Calculated properties

We ran MACE-MPA-0 (machine-learned potential) on Sn$_3$Mg$_3$Se$_2$Te$_4$ (C2/m, No. 12) (under uniaxial strain of +3% in the [001] direction, other dimensions fixed) and found that its strain energy E$_s$ is 4.125 meV atom⁻¹ and its tension-positive uniaxial stress is 1.412 GPa.
We ran SCAN0 on HfAgCuRb$_2$Te$_4$ (C222, No. 21) (under 4 GPa pressure) and found that its theoretical VBM–CBM gap is 2.53 eV.
When Pd2S3 (R-3m) is calculated with r2SCAN+rVV10, the mean atomic volume is 16.4 Å³/atom.
When PtSnNbS$_6$ (P3m1, No. 156) (applied [1-100]–[11-20] shear of +1.12%) is calculated with DFT-LDA, the mean density of states in a window of roughly ±0.2 eV centred on E$_F$ is 0.270 states/eV per atom.
When ZnCd$_5$S$_5$Se (Cm, No. 8) is calculated with PET-OMat-S+D3(BJ) (machine-learned potential), the lowest zone-centre optic mode frequency (negative when imaginary) is 36.25 cm-1.
We ran BEEF-vdW on Cd$_2$MgSSe$_2$ (Imm2, No. 44) and found that its mean atomic volume is 27.9 Å³/atom.
When Pb$_4$SnS$_2$Te$_3$ (I4mm, No. 107) is calculated with vdW-DF, the theoretical VBM–CBM gap is 0.28 eV.
When Te₂SeSO₈ (Cm) is calculated with GW (G₀W₀@r2SCAN), the theoretical lowest direct band-gap energy E$_{dir}$ is 4.806 eV.
We ran PET-MAD-S 1.6 (machine-learned potential) on CdAu$_2$SiS$_3$Te (Cm, No. 8) and found that its VRH shear modulus G is 13.40 GPa, its Young's modulus (Voigt–Reuss–Hill average) is 35.80 GPa, its Poisson's ratio (Hill) is 0.336, its isotropic aggregate V$_P$ is 2.868 km/s, its polycrystalline shear wave velocity is 1.425 km/s and its Debye temperature from elastic wave velocities is 165.4 K.
When ordered Sc$_{0.25}$Al$_{0.75}$N (R3m, No. 160) ((11-20)-plane biaxial strain: -2.25%, cell clamped out of plane) is calculated with DFT (r2SCAN) (remark: doubtful), the reciprocal of the direction-averaged inverse hole effective mass is 1.082 m0.
We ran DFT-LDA on SnPb$_2$I$_6$ (R-3m, No. 166) (remark: doubtful: it includes the strain energy of another functional's geometry) and found that its enthalpy of formation is -1.03 eV atom⁻¹.
When Ti$_2$NbZr$_3$Ge$_4$ (Amm2, No. 38) ((100)-plane biaxial strain: -0.8%) is calculated with DFT (r2SCAN), the mean density of states in a window of roughly ±0.2 eV centred on E$_F$ is 0.754 states/eV per atom, the strain energy E$_s$ is 1.895 meV atom⁻¹ and the average in-plane stress (σ$_{xx}$ + σ$_{yy}$)/2 (tensile > 0) is -2.023 GPa.
We ran hybrid DFT (HSE06) on ordered Hf$_{1.5}$Zr$_{0.5}$Ni$_2$GaSb (C2, No. 5) (uniaxial strain ε = -2.4% along [001]) and found that its mean atomic volume is 17.4 Å³/atom.
We ran DFT (PBEsol) on Hg$_3$Mg$_2$BaO$_6$ (C2/m, No. 12) and found that its crystallographic density D$_x$ is 7.694 g/cm^3, its nearest-neighbor distance averaged over all atoms is 2.052 Å, its unit-cell edge length a is 5.990 Å, its b lattice parameter is 10.44 Å, its lattice parameter c is 6.353 Å and its angle β between the conventional lattice vectors a and c is 106.2 degrees.
We ran vdW-DF3-opt2 on Ba2N (R-3m) and found that its mean density of states in a window of roughly ±0.2 eV centred on E$_F$ is 0.656 states/eV per atom and its average electron speed at the Fermi level is 2.754 10⁵ m/s.
In experiments on CuSrSF (P4/nmm), the band gap is 3.1 eV. When CuSrSF (P4/nmm, No. 129) is calculated with HSEsol, the theoretical VBM–CBM gap is 2.95 eV.
We ran DFT (r2SCAN) on MoW$_6$Ta (P4/mmm, No. 123) and found that its mean density of states in a window of roughly ±0.2 eV centred on E$_F$ is 0.349 states/eV per atom.
When ordered In$_{0.5}$Ga$_{0.25}$Al$_{0.25}$N (Imm2, No. 44) is calculated with DFT (PBEsol), the mean atomic volume is 13.3 Å³/atom.
We ran DFT (r2SCAN) on Ga$_2$Pd$_4$Mg$_3$ (P-3m1, No. 164) ((0001)-plane biaxial strain: -1.2%) and found that its mean density of states in a window of roughly ±0.2 eV centred on E$_F$ is 0.341 states/eV per atom and its average in-plane stress (σ$_{xx}$ + σ$_{yy}$)/2 (tensile > 0) is -3.010 GPa.
When CdZn5SSe5 (P3m1) (-2.4% uniaxial strain along [11-20]) is calculated with hybrid DFT (HSE06), the unit-cell edge length a is 4.049 Å, the lattice parameter c is 20.00 Å, the crystallographic density D$_x$ is 5.151 g/cm^3, the nearest-neighbor distance averaged over all atoms is 2.445 Å, the d$_{min}$(Se–first shell) is 2.460 Å and the maximum distance from Se to its first-shell neighbors is 2.651 Å.
When BiGaWO₆ (P312) is calculated with hybrid DFT (HSE06), the bulk modulus B is 153 GPa.
When NbHfF$_6$ (Fm-3m, No. 225) ((111)-plane biaxial strain: +1%, cell clamped out of plane) is calculated with DFT-LDA, the mean density of states in a window of roughly ±0.2 eV centred on E$_F$ is 1.308 states/eV per atom.
We ran HSEsol on CaIrPb2 (Cmcm) and found that its mean atomic volume is 23.4 Å³/atom.
When spinel Rh$_2$CuS$_4$ (Fd-3m, No. 227) is calculated with MACE-MPA-0 (machine-learned potential), the enthalpy of formation is -0.45 eV atom⁻¹.
When Hf2Sn (I4/mmm) (-1.5% biaxial strain in the (001) plane) is calculated with DFT (PBEsol), the theoretical VBM–CBM gap is 0.00 eV.
We ran PET-OMAD-S (machine-learned potential) on ScInS2 (P63/mmc) (+0.5% biaxial strain in the (10-10) plane) and found that its strain energy E$_s$ is 0.363 meV atom⁻¹ and its average in-plane stress (σ$_{xx}$ + σ$_{yy}$)/2 (tensile > 0) is 0.549 GPa.
When CS$_2$ (P4$_2$/mnm, No. 136) (under 1.5 GPa pressure) is calculated with r2SCAN-L, the theoretical lowest direct band-gap energy E$_{dir}$ is 2.684 eV.
When SnZr$_2$ (I4/mcm, No. 140) is calculated with DFT-LDA (remark: doubtful: it includes the strain energy of another functional's geometry), the enthalpy of formation is -0.49 eV atom⁻¹.
We ran TM on Ga$_2$Ni$_4$GdLa (P-6m2, No. 187) (under 12 GPa pressure) and found that its theoretical VBM–CBM gap is 0.00 eV.
When Fe$_3$MnN$_4$ (P-43m, No. 215) is calculated with MVS, the magnetization M is 0.42 μ_B/atom.
We ran hybrid DFT (HSE06) on RhIrFe$_4$Si$_2$ (P-4m2, No. 115) and found that its magnetization M is 1.43 μ_B/atom.
We ran DFT (r2SCAN) on ordered In$_{0.75}$Ga$_{0.125}$Al$_{0.125}$N (P3m1, No. 156) and found that its electron effective mass is 0.08 m0.